First-principles data

Sc2NS [R-3m, rhombohedral] was studied in r2SCAN meta-GGA, where its resistivity from phonons at 300 K (in the basal plane) equals 22.01 μΩ cm, its resistivity from phonons at 300 K (along c) equals 39.66 μΩ cm, its electron-phonon coupling constant λ equals 0.432 and its electrons' mean free path at 300 K equals 5.925 nm. Within GGA-PBEsol, MgB2SiO6 [R-3, rhombohedral] is found to have an elastic constant C33 of 242.3 GPa, an elastic constant C44 of 72.01 GPa, a Poisson's ratio (Hill average) of 0.233, a longitudinal speed of sound in a polycrystal of 9.664 km/s, a transverse speed of sound in a polycrystal of 5.705 km/s and an elastic Debye temperature of 932.5 K. Ba3Sr3As4P2 [P-62m, hexagonal] was studied in r2SCAN meta-GGA, where its elastic Debye temperature equals 234.7 K. B19 TiPt [Pmma] was studied in EAM (force field) (remark: without LO-TO splitting), where its top optical phonon equals 257 cm-1. Measurements on GaAl2N3 (alloy, P63mc) find a band gap of 4.87 eV (film, optical transmittance and reflectance). GaAl2N3 [I4/mmm, tetragonal] was studied in GLLB-SC, where its calculated band gap equals 4.50 eV. ordered BeCd0.5Zn0.5O2 [P3m1, trigonal] was studied in HSE06 hybrid DFT, where its calculated band gap equals 1.90 eV. ordered ZnS0.6Te0.4 [C2, monoclinic] (uniaxially strained by +3% along [010]) was studied in r2SCAN meta-GGA (remark: without LO-TO splitting), where its top optical phonon equals 306 cm-1. MnNi4 [I4/m] was studied in DFT-LDA, where its calculated band gap equals 0.00 eV. Within GGA-PBEsol, KNaS [P63/mmc] is found to have a volume of 24.7 Å³/atom. Within WC, ordered In0.5Al0.5S [P-1, triclinic] is found to have a volume of 23.0 Å³/atom. Experimentally, unstrained CdTe (F-43m) has a highest zone-centre phonon of 141 cm⁻¹ (Raman scattering). Within B1WC, wurtzite CdTe [P63mc] (+4.5% shear strain between [11-20] and [1-100]) (remark: without LO-TO splitting) is found to have a top optical phonon of 150 cm-1. Within GGA-PBEsol, fluorite-type magnesium hydride is found to have a transverse speed of sound in a polycrystal of 3.578 km/s and an elastic Debye temperature of 580.7 K. Within r2SCAN meta-GGA, HfGe5N8 [I-4, tetragonal] is found to have a volume of 12.0 Å³/atom. Within GGA-PBEsol, BaCa2MgO [P4/mmm, tetragonal] (lattice fixed to that of BaSr2MgO) is found to have a density of states within about 0.2 eV of the Fermi level of 0.642 states/eV per atom. Within SCAN+rVV10, V3W5 [P4/mmm, tetragonal] is found to have a density of states within about 0.2 eV of the Fermi level of 0.508 states/eV per atom. Experimentally, unstrained CdIn2S4 (spinel, Fd-3m) has a highest zone-centre phonon of 366 cm⁻¹ (single crystal, Raman, A1g mode). CdIn2S4 [I-42m] (+1.5% shear strain between [001] and [100]) was studied in GGA-PBEsol (remark: without LO-TO splitting), where its top optical phonon equals 322 cm-1.